Simulation summary

Within HSE06@PBE, ZnTe (F-43m) (at 4.5 GPa) is found to have a calculated Eg^dir of 2.633 eV. As measured, ZnTe (sphalerite, F-43m) at ambient pressure has a band gap of 2.25 eV (at Γ).
zincite (ZnO) (-1.6% equibiaxial strain in (0001)) was studied in PBEsol, where its calculated Eg^dir equals 0.697 eV. Measurements on unstrained ZnO (P63mc) find a band gap of 3.44 eV (0 K).
Within HSE06@PBE, InTlS2-III (No. 194) is found to have a calculated Eg^dir of 1.891 eV. In experiments on InTlS2 (monoclinic layered, C2/c), the smallest direct gap is 2.28 eV (300 K, optical measurements).
Within PBEsol, ordered Mg0.5Cd0.5S (No. 115) (+1% equibiaxial strain in (001)) is found to have a calculated Eg^dir of 2.031 eV.
antifluorite Rb2S was studied in GW (G0W0 from LDA), where its calculated Eg^dir equals 3.896 eV.
Al2ScN3 (No. 156) (keeping the GaAl2N3 lattice) was studied in PBEsol0, where its calculated Eg^dir equals 5.025 eV.
B3 MgTe was studied in GW (G0W0 from PBEsol), where its calculated Eg^dir equals 3.664 eV. In the lab, MgTe (F-43m) shows a band gap of 3.5 eV (quoted in the Experimental column of Table 1).
Within HSE06, LiAlSi (F-43m) is found to have a calculated Eg^dir of 2.336 eV.
MgO (No. 225) (under 4.5 GPa) was studied in HSE06@PBE, where its calculated Eg^dir equals 6.759 eV. In the lab, MgO (Fm-3m) at ambient pressure shows a band gap of 7.7 eV (approximate).
Within r2SCAN, rock-salt BaSe (No. 225) is found to have a calculated Eg^dir of 2.566 eV. As measured, BaSe (Fm-3m) has a smallest direct gap of 3.66 eV (NaCl type, single crystal, 2 K, direct gap at X point).
Within LDA, zinc-blende CdTe is found to have a calculated Eg^dir of 0.480 eV. Experimentally, it has a band gap of 1.5 eV (sphalerite, at Γ).
3C-SiC (F-43m) (+1.2% uniaxial strain along [110]) was studied in HSE06@PBE, where its calculated Eg^dir equals 5.657 eV. Experiment gives unstrained SiC (cubic, F-43m) a smallest direct gap of 6.0 eV (300 K).